DFT results

crystal; symmetry; system; expt.; method; remark; result
B2 AlSc; -; under biaxial strain of +2.4% in the (001) plane; -; DFT-LDA; -; "density of states within about 0.2 eV of the Fermi level 0.411 states/eV per atom; mean Fermi velocity 4.283 10⁵ m/s; energy relative to the unstrained cell 4.501 meV/atom; mean in-plane stress, positive in tension 1.793 GPa"
hexagonal close-packed nickel; -; under biaxial strain of -1.5% in the (0001) plane; unstrained Ni (Fm-3m): saturation moment per atom 0.6 μB (bulk); revPBE; -; net magnetic moment 0.66 μB per atom
CdEu₃O₄; No. 221; -; -; r2SCAN meta-GGA; -; net magnetic moment 2.58 μB per atom
hafnium oxide (HfO₂); No. 136; at the lattice parameters of IrO₂; unstrained HfO2 (monoclinic, P21/c): smallest direct gap 5.61 eV (powder, 300 K, diffuse reflectance); revPBE; -; calculated smallest direct gap 4.598 eV
HP3-silicon disulfide; -; -; SiS2 (bulk chain structure of edge-sharing tetrahedra, Ibam): highest zone-centre phonon 630 cm⁻¹ (Raman); DFT (PBEsol); without LO-TO splitting; highest zone-center phonon frequency 540 cm⁻¹
CdMnTe2; P4/mmm; -; CdMnTe2 (alloy, F-43m): band gap 2.2 eV (293 K, optical absorption edge); r2SCAN meta-GGA; not the ground state; calculated band gap 0.00 eV
SnHfS₃Se; No. 156; -; -; optB88-vdW; -; calculated band gap 0.49 eV
stishovite (SiO2); P42/mnm; -; formation enthalpy -874.4 kJ/mol (stishovite, 298 K); DFT (PBE); doubtful: it includes the strain energy of another functional's geometry; formation energy -2.57 eV per atom